First-principles data

AgO in P42/mmc
functional: r2SCAN
average volume per atom: 15 Å³ per atom
expt.: AgO (C2/c): volume = 13.33 Å³/atom (diffraction)

V<sub>3</sub>Sb<sub>2</sub> in R-3m, #166
functional: MACE-MPA-0 (machine-learned potential)
E<sub>f</sub>: -0.1 eV atom⁻¹

WReSe4 in P-6m2, at 2 GPa
functional: PBE+D3(BJ)
cell parameter a: 3.237 angstrom
volumetric mass density: 10.05 g cm⁻³
average nearest-neighbor distance: 2.525 angstrom
minimum first-shell coordination distance d<sub>min</sub> of W: 2.527 angstrom
d<sub>max</sub> from W to its first coordination shell: 2.527 angstrom
volume change: -3.810 %

Ti<sub>3</sub>ZrSi<sub>4</sub> in Pmmm, #47, +0.8% (010) biaxial strain
functional: PBEsol
cell parameter a: 3.716 angstrom
length of lattice vector b: 4.207 angstrom
lattice parameter c: 7.702 angstrom
volumetric mass density: 4.788 g cm⁻³
average nearest-neighbor distance: 2.653 angstrom
minimum first-shell coordination distance d<sub>min</sub> of Si: 2.622 angstrom

Ca<sub>3</sub>AsSb in Pm-3m, #221
functional: vdW-DF-C09
average volume per atom: 32 Å³ per atom

Cd6ZnSTe6 in Cm, +1% biaxial strain in the (100) plane
functional: PBEsol
orientationally averaged effective hole mass (harmonic average): 0.151 m₀
E<sub>strained</sub> − E<sub>unstrained</sub>: 1.272 meV atom⁻¹
average in-plane normal stress (+ tensile, − compressive): 0.749 GPa

L21 MnFe<sub>2</sub>Al
functional: PBEsol
remark: not the ground state
volumetric mass density: 7.320 g cm⁻³
average nearest-neighbor distance: 2.425 angstrom
cell parameter a: 5.601 angstrom
mean distance between the iron site and the 8 closest atoms: 2.425 angstrom
expt.: a = 5.816 Å (experiment)

MgCoO<sub>2</sub> in P3m1, #156
functional: SevenNet-0 (machine-learned potential)
average volume per atom: 12 Å³ per atom